First-principles data

r²SCAN+U+rVV10 run on La4PtO8 (space group Cmmm), (131) surface (remark: may be polar) finished: surface energy = 1.7 J/m2
DFT-r2SCAN run on CdAlON (space group Pca2₁) finished: bulk modulus B = 154 GPa
r²SCAN+rVV10 run on lanthanum bismuth selenide La₅Bi₄Se (space group Immm), (103) surface finished: surface energy = 0.8 J/m2
DFT-r2SCAN run on lithium magnesium aluminum selenide LiMgAlSe₃ (space group Cc) finished: bulk modulus B = 41 GPa
the study of doping limits (r²SCAN, against HSE06's band edges) run on potassium neodymium telluride KNdTe₄ (space group P4/nbm) finished: n-type dopability limit below the conduction-band minimum (CBM) = 0.34 eV, p-type Fermi-level pinning energy above the valence-band maximum = -1.06 eV
r²SCAN, harmonic run on intermetallic HfTaV₄ (space group F-43m) finished: lowest zone-centre optical mode frequency calculated with r2SCAN (negative if imaginary) = 105 cm-1, max. phonon frequency at q = 0 (r2SCAN, without NAC) = 311 cm-1, lowest phonon frequency at cell-doubling wave vectors from r2SCAN (negative values denote imaginary modes) = 21 cm-1, upper limit of the r2SCAN phonon spectrum = 311 cm-1
r²SCAN+rVV10 run on mercury beryllium telluride HgBe₂Te₃ (space group Cc) finished: net magnetization = 0.0 μB/atom
DFT-r2SCAN run on dysprosium palladium germanide DyPd₅Ge (space group P4/mmm) finished: ΔEf = -0.8 eV/atom
DFT-r2SCAN run on strontium gallium germanide Sr₂Ga₃Ge (space group Fmmm) finished: mass density = 5.02 g/cm3, decomposition energy ΔEd (compound minus competing phases) = -15 meV/atom, atomisation energy per atom = 3.31 eV/atom, DOS(EF) = 0.22 per eV per atom
DFT-r2SCAN run on Li2MnO2 (space group P-3m1) finished: volume = 9 Å³/atom; vs lab value: volume = 9.38 Å³/atom (diffraction)
r²SCAN+rVV10 run on CsThSe2 (space group P63/mmc) finished: E_form of the lowest-energy stoichiometric antisite pair = 2.99 eV
DFT-r2SCAN run on potassium silver iron fluoride K₂₄Ag₇FeF₄₈ (space group P-1) finished: ΔEf = -2.4 eV/atom
DFT-HSE06 run on K₂TeS₃ (space group P2₁/c) finished: calculated smallest direct gap = 3.28 eV
DFT-r2SCAN run on Tl₂(SeO₃)₃ (space group P2₁/c) finished: bulk modulus B = 17 GPa
DFT-r2SCAN run on HgCd3O4 (space group Pmn21) finished: ΔEf = -0.9 eV/atom
DFT-PBEsol run on Ti2GeN (space group P63/mmc) finished: mass density = 6.07 g/cm3, decomposition energy ΔEd (compound minus competing phases) = -10 meV/atom, DOS(EF) = 0.50 per eV per atom
DFT-PBEsol run on YAl (space group Cmcm) (remark: the magnetic order is undecided) finished: maximum magnetic moment on an individual atom = 0.06 μ_B, saturation magnetization = 0.04 T, absolute value of the spin polarization at EF = 22 %, energy of the lowest non-ferromagnetic order relative to the ferromagnetic state = 1 meV per magnetic atom
r²SCAN+rVV10 run on magnesium cadmium selenide Mg₂CdSe₃ (space group P6₃mc) finished: mass density = 4.10 g/cm3, atomisation energy per atom = 3.39 eV/atom
DFT-r2SCAN run on Nd4InSe3 (space group I4/mmm) finished: volume = 28 Å³/atom
DFT-HSE06 run on half-Heusler ThPtSn finished: net magnetization = 0.0 μB/atom
DFT-r2SCAN run on Ag2InBS4 (space group I-4) finished: mass density = 4.82 g/cm3, decomposition energy ΔEd (compound minus competing phases) = 23 meV/atom, atomisation energy per atom = 3.72 eV/atom
DFT-r2SCAN run on intermetallic La₃Pt₄Zn₇(001) surface (space group C2/m) finished: work function φ = 3.7 eV
G0W0 with the Bethe-Salpeter equation (from r²SCAN) run on cristobalite-like BPO₄ finished: lowest zero-momentum exciton energy EX (G0W0/BSE) = 10.22 eV, calculated exciton binding energy included in the optical gap = 1.30 eV
DFT-HSE06 run on beta-Si3N4 (space group P63/m) finished: electron complexity factor (HSE06) = 1.8, HSE06 electron effective mass along the lightest direction = 0.21 m_0, me* (HSE06, heaviest direction) = 1.39 m_0, smallest HSE06 direct gap between the first and second conduction bands near the band edge = 0.36 eV, assured Nv*K* for electrons (HSE06) = 1.8, assured conduction-band density of states effective mass at the HSE06 level = 0.73 m_0